Calculations on HfSiC2 in Cmc2_1 (biaxially strained by +1.5% in the ordered crystal's own (10-10) plane) with r²SCAN+D3(BJ) yield a theoretical max. energy gap near E_F of 1.254 eV and a theoretical gap between the highest occupied and lowest unoccupied levels of 1.254 eV.

With LDA, we obtain for a (0001) film of SnMg3 (~10 Å thick, outermost Mg replaced by Ag) an E_vac − E_F of 4.70 eV.

With GGA-PBE, we obtain for a neutral N vacancy (V_N) (next to 3 Ga and 1 Sc) in Al2GaScN4 in P3m1 (32-atom supercell) a theoretical max. energy gap near E_F of 1.012 eV and a theoretical gap between the highest occupied and lowest unoccupied levels of 0.000 eV.

Calculations on Mg4Cd2SSe2Te3 in Cm with GGA-PBE yield a mean Cd–neighbor distance (4 nearest neighbors) of 2.734 Å and a mean Mg–neighbor distance (4 nearest neighbors) of 2.704 Å.

Calculations on SnPb3Ge2P6 in P31m with r²SCAN+D3(BJ) yield an average volume per atom of 28.2 Å3/atom.

Calculations on a sheet of graphite (C) in P6_3/mmc (5L) with GGA-PBEsol (remark: doubtful) yield an E_vac − E_F of 4.39 eV. In the lab, C (graphene, P63/mmc) shows a work function of 4.6 eV (monolayer).

With LDA (VWN), we obtain for a sheet of 2H-WS2 (3L) a m_h* (harmonic average over directions) of 0.782 m0.

Calculations on a neutral native S interstitial (S_i) in rock salt PbS (32-atom host supercell, S-rich regime) with r²SCAN (remark: doubtful: it includes the strain energy of another functional's geometry) yield a formation energy E_f of 2.36 eV.

Calculations on FeBi2LaO6 in R3 with WC yield a theoretical max. energy gap near E_F of 1.147 eV and a theoretical gap between the highest occupied and lowest unoccupied levels of 1.147 eV.

Calculations on Cl substituting for S (site 1 of 5) in Sn3S5Se in P3m1 (1 in 20) with PBE+D3(BJ) yield a substitution energy of -0.33 eV.

With optB88-vdW, we obtain for a sheet of VTaS5 in Pmm2 (1 monolayer) a N(E) within ~0.2 eV of E_F of 0.275 states/eV per atom.

Calculations on a neutral native Mo interstitial (Mo_i) in MoW3S2Se6 in Cm (24-atom supercell) with GFN1-xTB (tight binding) yield a theoretical gap between the highest occupied and lowest unoccupied levels of 0.000 eV.

Calculations on Bi substituting for Si (site 1 of 2) in BaSrSi4 in P-3m1 (1 in 16) with GGA-PBE yield a N(E) within ~0.4 eV of E_F of 0.278 states/eV per atom.

With GGA-PBEsol, we obtain for C15 Al2Ce a max. atomic spin moment m_s of 0.605 μ_B. Experiment gives it an ordered moment of 0.8 μB (for Ce, approximate amplitude of sinusoidally modulated moment (spin density wave)).

Calculations on the ZnMgO2 (10-10) surface in R-3m (5.3-Å-thick slab) with HSE06@PBE yield a theoretical bandgap of 2.67 eV. Experimentally, ZnMgO2 (alloy, P63mc) has a band gap of 4.5 eV (film).

With GGA-PBEsol, we obtain for the NiPdGe2 (010) surface in P2_1/m (5.3-Å-thick slab) an E_surf of 1.45 J/m².

With GGA-PBEsol, we obtain for MgGeN2 in P3m1 an average volume per atom of 12.0 Å3/atom.

Calculations on α-AlTi3C2 with WC (remark: doubtful: the average over energy may be far from the value at the Fermi level itself, and can even change the other way) yield a N(E) within ~0.4 eV of E_F of 0.319 states/eV per atom.

Calculations on Al2Ga2PNSb2 in P2 with MACE-MPA-0 (machine-learned potential) yield an average volume per atom of 21.6 Å3/atom.

Calculations on SnGe2O6 in C2 with GGA-PBE yield a volumetric mass density of 3.082 g cm⁻³, an average nearest-neighbor distance of 1.794 Å, a length of lattice vector b of 9.370 Å, a unit-cell parameter c of 5.666 Å, a conventional-cell β of 97.78 degrees and a mean Sn–neighbor distance (4 nearest neighbors) of 1.957 Å.

Calculations on Mg2Pt3O8 in R-3m with GGA-PBEsol yield a m_h* (harmonic average over directions) of 1.968 m0, a Voigt–Reuss–Hill shear modulus of 43.06 GPa, a Young's modulus (Voigt–Reuss–Hill average) of 117.2 GPa, an elastic stiffness constant C11 of 250.7 GPa and an elastic stiffness constant C12 of 103.4 GPa.

Calculations on the (010) surface of InGa4P3As2 in Cm (7.9 Å film) with HSE06@PBE yield a theoretical E_g^dir of 2.035 eV.

Calculations on the (001) surface of TiNiGe in Pnma (10.6 Å film) with LDA yield a theoretical bandgap of 0.00 eV.

Calculations on a sheet of GeSb2Se2Te2 in R3m (1 layer) with SCAN (remark: doubtful) yield an electron affinity (EA) of 5.22 eV.

With GGA-PBE, we obtain for the Ni2GeSi (010) surface in P2_1/m (6.8-Å-thick slab) an E_surf of 1.57 J/m².

Calculations on neutral antisite vanadium on the Hf sublattice in C15 V2Hf in Fd-3m (24-atom host supercell, V-rich regime) with GGA-PBEsol yield a formation energy E_f of 0.54 eV.

With LDA, we obtain for a neutral Zr vacancy in a sheet of ZrS2 (under -0.75% of biaxial strain in its plane, 36-atom cell, S-rich) (remark: doubtful: it includes the strain energy of another functional's geometry) a formation energy E_f of 4.57 eV.

Calculations on a S-for-C substitution (S_C) (site 3 of 3) in GeSi8C3 in P3m1 (substituted fraction x = 1/9) with revPBE+D3(BJ) yield a N(E) within ~0.4 eV of E_F of 0.172 states/eV per atom.

With WC, we obtain for the (001) surface of W2Ag in Fmmm (13.9 Å film) a N(E) within ~0.2 eV of E_F of 0.850 states/eV per atom.

With r²SCAN+D3(BJ), we obtain for the (111) surface of antifluorite Be2B in Fm-3m (15.8 Å film) a N(E) within ~0.2 eV of E_F of 0.298 states/eV per atom.

With GGA-PBEsol, we obtain for a neutral Ge vacancy (V_Ge) in Ge3Si3N8 in R3 (28-atom supercell) a net μ_spin per cell of 4 μ_B.

With GGA-PBEsol, we obtain for the vacancy-ordered double perovskite SnCs2Cl6 (110) surface in Fm-3m (3.7-Å-thick slab) an electron affinity (EA) of 3.86 eV.